| formula | space group | system | method | remark | top optical phonon [cm-1] | observed |
|---|---|---|---|---|---|---|
| chalcopyrite AgGaS$_2$ | I$\bar{4}$2d | +2.4% strain applied along the [110] axis | DFT (r2SCAN) | without LO-TO splitting | 360 | unstrained AgGaS2 (I-42d): highest zone-centre phonon 368 cm⁻¹ (a transverse E mode) |
| CdTe | - | sheared by +3.38% between the [001] and [110] axes | DFT (r2SCAN) | without LO-TO splitting | 137 | unstrained CdTe (F-43m): highest zone-centre phonon 141 cm⁻¹ (Raman scattering) |
| MoTa$_3$ | Immm | - | DFT (PBEsol) | without LO-TO splitting | 214 | - |
| O$_4$WZn | P2/c | -2% strain applied along the [010] axis | DFT (PBEsol) | without LO-TO splitting | 884 | unstrained O4WZn (P2/c): highest zone-centre phonon 906.9 cm⁻¹ (Raman scattering) |
| FH$_2$Na$_2$Rb | I4/mmm | - | DFT (r2SCAN) | without LO-TO splitting | 969 | - |
| Ag$_2$GeS$_3$ | Cc | biaxially strained by -0.5% in the (010) plane | hybrid DFT (HSE06) | without LO-TO splitting | 427 | - |
| CGe$_2$Si$_2$ | R3m | ε$_{biax}$ = +2.4% in the (0001) plane, all other strains zero | DFT (r2SCAN) | without LO-TO splitting | 777 | - |
| BeCd$_3$S$_4$ | I$\bar{4}$2m | - | DFT (PBEsol) | without LO-TO splitting | 505 | - |
| ReV | Pm$\bar{3}$m | - | DFT (PBEsol) | without LO-TO splitting | 225 | - |
| AlGa$_3$GeO$_8$ | Cm | - | DFT (r2SCAN) | without LO-TO splitting | 832 | - |
| BeCaSe$_2$ | Cm | - | DFT (PBEsol) | without LO-TO splitting | 609 | - |
| SrLaNi4 | F-43m | - | DFT (PBEsol) | without LO-TO splitting | 218 | - |
| CsCl-type LiTl | - | - | PET-OMAD-S (machine-learned potential) | without LO-TO splitting | 258 | - |
| H$_4$NNaS$_4$W | I$\bar{4}$ | - | HSE06+D3 | without LO-TO splitting | 3355 | - |
| Pt$_2$S$_3$Se$_3$Zr | Cm | - | r2SCAN+D3(BJ) | without LO-TO splitting | 355 | - |
| Al$_2$Au$_3$In | P4/mmm | - | hybrid DFT (HSE06) | without LO-TO splitting | 253 | - |
| GaIn$_2$Sn$_3$Sr$_2$Zn$_2$ | C2 | - | DFT (PBEsol) | without LO-TO splitting | 201 | - |
| Cl$_4$K$_2$Se | I4/mmm | in the K$_2$TeCl$_4$ lattice | PBE0 | without LO-TO splitting | 266 | - |
| HgPbS2 | P-4m2 | at 0.5 GPa | DFT (LDA) | without LO-TO splitting | 261 | - |
| Al$_3$GaInP$_5$ | Imm2 | ε$_{biax}$ = +1% in the (001) plane, all other strains zero | DFT (r2SCAN) | without LO-TO splitting | 459 | - |
| Mg$_2$SSe$_3$Zn$_2$ | P3m1 | +2% strain applied along the [11$\bar{2}$0] axis | DFT (r2SCAN) | without LO-TO splitting | 370 | - |
| Mo4S2Se5Te | P3m1 | - | rVV10 | without LO-TO splitting | 347 | - |
| Ga$_2$Ir | P$\bar{6}$2m | - | PET-MAD-S 1.6 (machine-learned potential) | without LO-TO splitting | 261 | - |
| B$_6$TaW$_2$ | R$\bar{3}$m | - | hybrid DFT (HSE06) | without LO-TO splitting | 913 | - |